DFT results

orthorhombic Ba2YInSe5 in Cmc2_1, +0.5% biaxial strain in the (001) plane by GGA-PBEsol => atomic volume 29.0 Å³ per atom; vs experimental value: unstrained Ba2YInSe5 (Cmc21): volume 29.37 Å³/atom (153 K, diffraction)
orthorhombic CuAsF4 in Cmmm, at 3 GPa by GGA-PBEsol => atomic volume 12.8 Å³ per atom
2H-WSSe, +2% biaxial strain in the (0001) plane by r²SCAN+D3(BJ) => atomic volume 19.8 Å³ per atom
rhombohedral GaAlSb2 in R3m, +1.5% biaxial strain in the (0001) plane by PET-MAD-S 1.6 (machine-learned potential) => atomic volume 29.9 Å³ per atom
monoclinic SnPtTe4 in P2/m, +2.4% uniaxial strain along [010] by GGA-PBE => atomic volume 29.5 Å³ per atom
MgZn3O4 in P3m1, -0.5% biaxial strain in the (0001) plane by r²SCAN => atomic volume 11.8 Å³ per atom
rock-salt hafnium nitride, at 10 GPa by r²SCAN => atomic volume 11.3 Å³ per atom; vs experimental value: HfN (Fm-3m) at ambient pressure: volume 11.53 Å³/atom (diffraction)
LaIrGe3 in I4mm, at 2 GPa by LDA => atomic volume 18.8 Å³ per atom
tetragonal Mo4N3 in I4/mmm by SevenNet-0 (machine-learned potential) => atomic volume 11.3 Å³ per atom
orthorhombic B2NP in Amm2, at 1 GPa by rVV10 => atomic volume 12.4 Å³ per atom
tetragonal Zn2STe in P-4m2 by Stillinger-Weber (force field) => atomic volume 24.2 Å³ per atom
tetragonal Ga5P3As2 in I-4m2 by PBEsol+D3(BJ) => atomic volume 20.9 Å³ per atom
ZnGa2S4 in P-42m by CHGNet 0.3.0 (machine-learned potential) => atomic volume 22.0 Å³ per atom
WReS2Se2 in Pm, +1.5% biaxial strain in the (001) plane by PBE+D3(BJ) => atomic volume 18.7 Å³ per atom
Al2Pt in P4/mmm by r²SCAN => atomic volume 17.4 Å³ per atom; vs experimental value: Al2Pt (Fm-3m): volume 17.20 Å³/atom (diffraction)
tetragonal HfCoNiSi2 in I-4m2 by MACE-MPA-0 (machine-learned potential) => atomic volume 13.6 Å³ per atom
trigonal Sc2GaN3 in P-3m1 by GGA-PBE => atomic volume 10.9 Å³ per atom
monoclinic Sc3InN4 in C2/m by PET-OMat-S (machine-learned potential) => atomic volume 11.9 Å³ per atom
hexagonal MgZnO2 in P-6m2, -1% biaxial strain in the (10-10) plane by GGA-PBEsol => atomic volume 11.1 Å³ per atom
orthorhombic InGaAlSb3 in Imm2 by LDA => atomic volume 30.2 Å³ per atom
ilmenite-type MnGeO3 in R-3 by PBE+U => atomic volume 10.9 Å³ per atom; vs experimental value: MnGeO3 (Pbca): volume 12.20 Å³/atom (diffraction)
monoclinic Ta8CN7 in Pm, +3% uniaxial strain along [100] by r²SCAN => atomic volume 13.2 Å³ per atom
low quartz (silica) by PET-OMat-S (machine-learned potential) => atomic volume 13.3 Å³ per atom; vs experimental value: volume 12.56 Å³/atom (diffraction)
monoclinic VNbSe4 in P2_1/c, spins alternating (001) planes by GGA-PBEsol => atomic volume 19.8 Å³ per atom